RbLiP2O6 (Fdd2): theory against experiment

### Volume
| source | value | notes |
|---|---|---|
| r²SCAN | 14.41 Å³/atom | calculated |
| lab | 14.33 Å³/atom | 296 K, diffraction |